Crystal, Symmetry, System, measured, Functional, Result
zinc-blende CdS, -, -, "CdS (wurtzite, P63mc): hole mass = 0.8 m_e", GLLB-SC, directional harmonic mean hole mass ⟨1/m_h*⟩⁻¹ 0.380 m_e
LuAu2, Fd-3m, -, -, r2SCAN meta-GGA, average volume per atom 20 Å^3/atom
tetragonal Pt₂Si, #139, 7.5 GPa, -, optB88-vdW, average DOS within approximately ±0.2 eV of the Fermi level 0.254 states/eV per atom; avg. Fermi velocity v_F 10.36 10⁵ m/s
trigonal ScAl₂N₃, #156, -, -, DFT-LDA, average volume per atom 11 Å^3/atom
rock-salt CaO, #225, -1.5% uniaxial deformation along [001], "unstrained CaO (Fm-3m): volume = 13.92 Å³/atom (300 K, diffraction)", DFT (PBE), average volume per atom 14 Å^3/atom
Li2AuSn, F-43m, on the lattice of Li2CuSn, -, DFT (PBEsol), calculated band-gap energy 0.0 eV
α-Zr, P63/mmc, +2.4% uniaxial strain along [11-20], -, DFT-LDA, average DOS within approximately ±0.2 eV of the Fermi level 1.065 states/eV per atom; polarization-averaged intraband plasma energy 4.229 eV; mean ρ_0 × λ over crystal directions 11.84 10⁻¹⁶ Ω m²
hcp Cd, #194, -, volume = 21.59 Å³/atom (diffraction), DFT (PBEsol), average volume per atom 21 Å^3/atom